Calculated properties

Cu2CoHfSe4 (I-42m) was studied in r2SCAN meta-GGA, where its net magnetization equals 0.00 μB/atom.
ordered Hf$_{0.5}$Ti$_{0.5}$Ni$_2$ (F-43m) was studied in PET-OMat-S (machine-learned potential), where its polycrystalline longitudinal sound velocity equals 5.339 km s⁻¹, its aggregate shear-wave velocity V$_S$ equals 2.737 km s⁻¹ and its Debye temperature derived from elastic moduli equals 387.3 K.
HfTaW4 (Cmmm) was studied in r2SCAN meta-GGA, where its volume per atom equals 16.9 Å³ per atom.
SiO$_2$ (Cc) ((010) in-plane biaxial strain of +1.6%) was studied in DFT (PBEsol), where its E(ε) − E(0) equals 1.768 meV/atom and its direction-averaged in-plane stress σ$_{ip}$ (positive for tension) equals 1.177 GPa.
Within r2SCAN+D3(BJ), LaY2F3At6 (Cm) is found to have a lowest zone-center optical phonon frequency (negative if imaginary) of 50.08 cm-1.
Within HSE06 hybrid DFT, Ga5As4Sb (Imm2) (remark: doubtful: it includes the strain energy of another functional's geometry) is found to have a formation energy from the elements of -0.41 eV per atom.
ordered VZr$_{0.5}$Ti$_{0.5}$N$_2$ (Cmmm) was studied in PET-MAD-S 1.6 (machine-learned potential) (remark: not the ground state), where its volume per atom equals 9.8 Å³ per atom.
Within rVV10, Zr$_2$TiSSe$_5$ (Cm) (at p = 1 GPa) is found to have a volume per atom of 23.8 Å³ per atom.
ZnSn4Se5 (I4) was studied in DFT (PBEsol), where its volume per atom equals 25.2 Å³ per atom.
Cs$_2$HgPbSe$_4$ (I-4) was studied in DFT (PBEsol), where its CBM effective mass equals 0.27 m_e.
Rb2LiBi (Cmcm) was studied in HSE06 hybrid DFT, where its calculated band gap E$_g$ equals 0.80 eV.
Within r2SCAN meta-GGA, FeSi-type RuSi (P2$_1$3) (+1% [110] uniaxial strain) is found to have a lowest zone-center optical phonon frequency (negative if imaginary) of 165.2 cm-1.
ordered ZnSn$_{0.5}$Si$_{0.5}$AsP (P1) was studied in MACE-MPA-0 (machine-learned potential), where its bulk modulus B equals 71 GPa.
Within HSE06 hybrid DFT, ScPdCuGe$_2$ (I-4m2) is found to have a lowest zone-center optical phonon frequency (negative if imaginary) of 98.22 cm-1.
Within r2SCAN+rVV10, Ni$_8$Sn (I4/mmm) is found to have a volume per atom of 11.3 Å³ per atom.
Within HSE06 hybrid DFT, Al$_3$As$_2$Sb (I-4m2) (at p = 4 GPa) is found to have a calculated band gap E$_g$ of 1.69 eV.
Within DD-RSH-CAM, ordered MgSn$_{0.5}$Ge$_{0.5}$N$_2$ (Pmn2$_1$) (-0.5% [100] uniaxial strain) is found to have a calculated band gap E$_g$ of 3.35 eV.
Pd$_5$Ag$_3$ (Cmmm) (+0.8% [010] uniaxial strain) was studied in LDA (VWN), where its electronic DOS in a window of about ±0.2 eV centered on the Fermi energy equals 0.852 states/eV per atom.
Within DFT (PBEsol), Fr$_2$CaTe$_2$ (Ibam) is found to have a CBM effective mass of 0.24 m_e.
Within PET-OMat-S (machine-learned potential), CaCu$_2$As$_2$ (P-3m1) is found to have a volume per atom of 19.5 Å³ per atom.
SnO$_2$ (C2/m) was studied in HSE06 hybrid DFT, where its calculated band gap E$_g$ equals 3.51 eV. Measurements on SnO2 (P42/mnm) find a band gap of 3.6 eV (300 K, optical).
KBe2BO3F2 (R32) (-1.5% biaxial strain in the (10-10) plane) was studied in r2SCAN meta-GGA, where its low-frequency dielectric constant equals 5.0.
Within spline MEAM (force field), hexagonal diamond Si (P63/mmc) (+2% biaxial strain in the (11-20) plane) (remark: without LO-TO splitting) is found to have a top zone-centre optical mode of 490 cm-1. Experiment gives unstrained Si (4-layer polytype, P63/mmc) a highest zone-centre phonon of 516 cm⁻¹ (powder, Raman at room temperature).
Within vdW-DF3-opt2, AgIO$_3$ (R3m) (remark: doubtful: the cell is unstable against strain in DFT) is found to have a C$_{11}$ of 24.89 GPa, a C$_{12}$ of 50.39 GPa, a C$_{13}$ of 14.93 GPa, a C$_{33}$ of 41.62 GPa and a C$_{44}$ of -6.34 GPa.
Within r2SCAN+SOC, Ag$_3$Si$_2$ (R-3m) is found to have a volume per atom of 16.3 Å³ per atom.
K2BaCd2O4 (C2/m) was studied in r2SCAN meta-GGA, where its formation energy from the elements equals -1.62 eV per atom.
Within PET-OMat-S (machine-learned potential), SbBPAs (Pmm2) is found to have a lowest zone-center optical phonon frequency (negative if imaginary) of 79.98 cm-1.
ordered Sc$_{0.8}$Ga$_{0.2}$N (I4/m) was studied in HISS+SOC, where its calculated smallest direct gap equals 2.972 eV and its directional harmonic mean hole mass ⟨1/m$_h$*⟩⁻¹ equals 0.413 m_e.
ordered Zr$_2$Al$_{0.5}$Ga$_{0.5}$ (I422) was studied in SCAN (remark: doubtful: it includes the strain energy of another functional's geometry), where its formation energy from the elements equals -0.47 eV per atom.
Within DFT (PBEsol), L12 NiPt3 (Pm-3m) (remark: without LO-TO splitting) is found to have a top zone-centre optical mode of 213 cm-1.
Within r2SCAN meta-GGA, Sc4MoAl3 (I4/mmm) is found to have an a-axis lattice constant of 4.769 Å, a unit-cell parameter c of 13.43 Å, a mass per unit volume of 3.880 g/cm3 and an average nearest-neighbor distance of 2.886 Å.
Zr2VFe3 (R-3m) (at 8 GPa) was studied in r2SCAN+rVV10 (remark: doubtful), where its net magnetization equals 0.61 μB/atom.